Calculated properties

compound & symmetry & method & result & expt. \\
\hline
BiCrAsO$_6$ & #5 & r2SCAN+U & phonon cut-off frequency ν$_{max}$ 736 cm^-1; frequency of the uppermost LO branch as q → 0 710 cm^-1; first moment of the normalized phonon density of states 386 cm^-1; Debye temperature θ$_D$ from the average phonon frequency 740 K; widest gap in the phonon density of states 0 cm^-1; zero-point vibrational energy 71.7 meV atom⁻¹ & - \\
EuAl3(BO3)4 & C2 & r²SCAN & phonon cut-off frequency ν$_{max}$ 1472 cm^-1; frequency of the uppermost LO branch as q → 0 1472 cm^-1; first moment of the normalized phonon density of states 577 cm^-1; Debye temperature θ$_D$ from the average phonon frequency 1108 K; widest gap in the phonon density of states 168 cm^-1; zero-point vibrational energy 107.4 meV atom⁻¹ & - \\
CsBO$_2$ (cesium metaborate) & #167 & r²SCAN & phonon cut-off frequency ν$_{max}$ 1526 cm^-1; first moment of the normalized phonon density of states 480 cm^-1; Debye temperature θ$_D$ from the average phonon frequency 920 K; widest gap in the phonon density of states 179 cm^-1; zero-point vibrational energy 89.2 meV atom⁻¹; specific heat capacity at constant volume c$_V$ (T = 298 K) 0.379 J/g·K & - \\
BaGa2As2O7 & R32 & r²SCAN & phonon cut-off frequency ν$_{max}$ 989 cm^-1; frequency of the uppermost LO branch as q → 0 989 cm^-1; first moment of the normalized phonon density of states 342 cm^-1; Debye temperature θ$_D$ from the average phonon frequency 656 K; widest gap in the phonon density of states 181 cm^-1; zero-point vibrational energy 63.6 meV atom⁻¹ & - \\
intermetallic Ta$_3$W & #123 & r²SCAN & phonon cut-off frequency ν$_{max}$ 187 cm^-1; first moment of the normalized phonon density of states 132 cm^-1; Debye temperature θ$_D$ from the average phonon frequency 253 K; widest gap in the phonon density of states 0 cm^-1; zero-point vibrational energy 24.5 meV atom⁻¹; specific heat capacity at constant volume c$_V$ (T = 298 K) 0.132 J/g·K & - \\
CuAuF$_5$ (copper gold fluoride) & #15 & r2SCAN+rVV10 & phonon cut-off frequency ν$_{max}$ 634 cm^-1; frequency of the uppermost LO branch as q → 0 634 cm^-1; first moment of the normalized phonon density of states 281 cm^-1; Debye temperature θ$_D$ from the average phonon frequency 539 K; widest gap in the phonon density of states 0 cm^-1; zero-point vibrational energy 52.3 meV atom⁻¹ & - \\
GaAl$_2$As$_3$ (gallium aluminum arsenide) & #9 & r²SCAN & phonon cut-off frequency ν$_{max}$ 386 cm^-1; frequency of the uppermost LO branch as q → 0 386 cm^-1; first moment of the normalized phonon density of states 221 cm^-1; Debye temperature θ$_D$ from the average phonon frequency 423 K; widest gap in the phonon density of states 75 cm^-1; zero-point vibrational energy 41.0 meV atom⁻¹ & - \\
MgRuF$_6$ (magnesium ruthenium fluoride) & #148 & r²SCAN & phonon cut-off frequency ν$_{max}$ 692 cm^-1; frequency of the uppermost LO branch as q → 0 692 cm^-1; first moment of the normalized phonon density of states 310 cm^-1; Debye temperature θ$_D$ from the average phonon frequency 595 K; widest gap in the phonon density of states 88 cm^-1; zero-point vibrational energy 57.6 meV atom⁻¹ & - \\
Ca$_3$N$_2$ (calcium nitride) & #167 & r²SCAN & phonon cut-off frequency ν$_{max}$ 522 cm^-1; frequency of the uppermost LO branch as q → 0 522 cm^-1; first moment of the normalized phonon density of states 270 cm^-1; Debye temperature θ$_D$ from the average phonon frequency 517 K; widest gap in the phonon density of states 0 cm^-1; zero-point vibrational energy 50.1 meV atom⁻¹ & - \\
Na$_3$CrCl$_6$ (sodium chromium chloride) & #163 & r2SCAN+U & phonon cut-off frequency ν$_{max}$ 351 cm^-1; first moment of the normalized phonon density of states 169 cm^-1; Debye temperature θ$_D$ from the average phonon frequency 325 K; widest gap in the phonon density of states 40 cm^-1; zero-point vibrational energy 31.5 meV atom⁻¹; specific heat capacity at constant volume c$_V$ (T = 298 K) 0.700 J/g·K & - \\
Cu$_2$Ti$_3$O$_8$ (copper titanium oxide) & #12 & r²SCAN & phonon cut-off frequency ν$_{max}$ 734 cm^-1; frequency of the uppermost LO branch as q → 0 726 cm^-1; first moment of the normalized phonon density of states 367 cm^-1; Debye temperature θ$_D$ from the average phonon frequency 704 K; widest gap in the phonon density of states 0 cm^-1; zero-point vibrational energy 68.2 meV atom⁻¹ & - \\
B2 YZn & #221 & r²SCAN & phonon cut-off frequency ν$_{max}$ 175 cm^-1; first moment of the normalized phonon density of states 113 cm^-1; Debye temperature θ$_D$ from the average phonon frequency 217 K; widest gap in the phonon density of states 0 cm^-1; zero-point vibrational energy 21.1 meV atom⁻¹; specific heat capacity at constant volume c$_V$ (T = 298 K) 0.315 J/g·K & Debye temperature = 306.8 K (single crystal, from elastic constants, single-crystal elastic constants) \\